RhOsFeGe (F-43m)
functional: DFT-HSE06
frequency of the lowest Γ-point optical mode (negative values denote imaginary frequencies): 179.2 1/cm

MnSi2 (Fm-3m)
functional: PBEsol+DMFT
theoretical energy gap: 0.00 eV

wurtzite ZnTe (P63mc)
functional: DFT-PBEsol
V/N: 27.9 Å^3/atom
experimental value: volume = 27.59 Å³/atom (diffraction)

SnSb2O6 (C2/c)
functional: DFT-r2SCAN
remark: doubtful: differences from other cells or methods may come from unequal k-meshes, smearings or other settings; without LO-TO splitting
ω_max(Γ): 817 1/cm

double perovskite RuLa2LiO6
functional: DFT-r2SCAN
remark: not the ground state
V/N: 12.3 Å^3/atom
experimental value: volume = 12.20 Å³/atom (diffraction)

Mo2WS4Te2 (Cm), uniaxial strain ∥ [010]: +2%, transverse dimensions constant
functional: r²SCAN+D3(BJ)
E_strain: 4.770 meV atom⁻¹
σ (uniaxial, tension positive): 3.634 GPa

ScSbS2 (P1)
functional: DFT-PBEsol
theoretical density: 3.985 g/cm³
mean distance to the closest neighbouring atom: 2.526 Å
a: 3.820 Å
cell parameter along the b axis: 6.332 Å
unit-cell parameter c: 8.022 Å
Sb-site bond length averaged over the 4 nearest neighbours: 2.813 Å

Zn4HgS4Se (Imm2)
functional: PET-OMat-S (machine-learned potential)
bulk modulus: 61 GPa

PtHfS4 (P-3m1), (0001) biaxial strain, ε = +2%
functional: HSE06+D3
frequency of the lowest Γ-point optical mode (negative values denote imaginary frequencies): 22.56 1/cm

HfZnO3 (R3c)
functional: DFT-r2SCAN
static dielectric constant: 27.9

Ca2ZnO3 (Immm), on the lattice of Sr2ZnO3
functional: DFT-HSE06
theoretical smallest direct gap: 3.055 eV

Cu2AlGaTe4 (I-4)
functional: DFT-PBEsol
remark: without LO-TO splitting
ω_max(Γ): 301 1/cm

CoRbF6 (R-3m), fixed RbIrF6 cell
functional: DFT-PBEsol
remark: doubtful: two programs disagree under PBEsol
largest local spin magnetic moment μ_spin: 1.329 μB

Bi2PdCaO6 (R3)
functional: DFT-r2SCAN
remark: without LO-TO splitting
ω_max(Γ): 640 1/cm

TiRh2Ga (I4/mmm)
functional: DFT-PBEsol
remark: without LO-TO splitting
ω_max(Γ): 253 1/cm

AuVHf2 (P4/mmm)
functional: DFT-PBEsol
remark: without LO-TO splitting
ω_max(Γ): 234 1/cm

NiFrH (Cmcm)
functional: PET-MAD-S 1.6 (machine-learned potential)
frequency of the lowest Γ-point optical mode (negative values denote imaginary frequencies): 34.20 1/cm

CoPtAl2 (P21)
functional: PBEsol+SOC
net spin moment: 0.16 μB/atom

PbB2SnO6 (R-3), +3% uniaxial strain along [0001]
functional: optPBE-vdW
theoretical smallest direct gap: 3.749 eV

TiHf2Te6 (R-3)
functional: r²SCAN+rVV10
DOS near EF (about ±0.2 eV): 0.329 states/eV per atom

SrIn4AgPd2 (Immm)
functional: DFT-HSE06
remark: without LO-TO splitting
ω_max(Γ): 166 1/cm

Zn6TiO8 (Fm-3m)
functional: DFT-r2SCAN
a: 8.525 Å
theoretical density: 6.091 g/cm³
mean distance to the closest neighbouring atom: 2.054 Å
shortest bond length from Ti to its first coordination sphere: 1.965 Å
maximum first-shell bond length around titanium: 1.965 Å

YHBrI (P63mc), +2% uniaxial strain along [0001]
functional: DFT (LDA)
theoretical energy gap: 2.92 eV

AuK2BrCl3 (Amm2)
functional: DFT-PBEsol
G_Hill: 7.32 GPa
Young's modulus E in the Hill approximation: 18.58 GPa
maximum phonon frequency at Γ (simulation cell): 266.7 1/cm
mixing enthalpy with respect to P4/mmm K2AuBr4 and P4/mmm K2AuCl4: 0.120 meV atom⁻¹
VRH Poisson's ratio: 0.270
longitudinal sound velocity vl (polycrystalline): 2.516 km/s